| Crystal | Space group | Theory | Remark | Result | experiment |
|---|---|---|---|---|---|
| α-P4S3 | - | DFT (PBE) | it relaxed far from the starting structure | mean atomic volume 34.7 Å³/atom | volume 24.29 Å³/atom (diffraction) |
| B4 Tb1 | No. 127 | HSE06+D3 | - | a-axis lattice constant 7.024 Å; c 3.976 Å | a = 7.118, c = 4.029 Å (tetragonal) |
| C15 GdAl2 | - | PBEsol, at 300 K with vibrations, on the crystal relaxed again in that | - | mean atomic volume 20.3 Å³/atom | - |
| tetragonal AgGaS2 | - | optB88-vdW | - | bulk modulus K 63 GPa | bulk modulus 60 GPa (isothermal, static compression) |
| La2 O7 Ti2 | No. 4 | r2SCAN+rVV10 | - | a-axis lattice constant 7.782 Å; lattice parameter b 5.540 Å; c 12.992 Å; β angle 98.63 degrees | a = 7.809, b = 5.546, c = 13.014 Å (powder diffraction, on the paper's own axes) |
| Cu1 In3 K2 Se6 | No. 15 | HSE06+D3 | it relaxed far from the starting structure | mean atomic volume 27.6 Å³/atom | volume 28.88 Å³/atom (293 K, diffraction) |
| Cr2GeC MAX phase | - | optB86b-vdW | - | mean atomic volume 11.1 Å³/atom | - |
| URu2Si2 | I4/mmm | B3LYP | - | total magnetic moment per atom 0.54 Bohr magnetons per atom | - |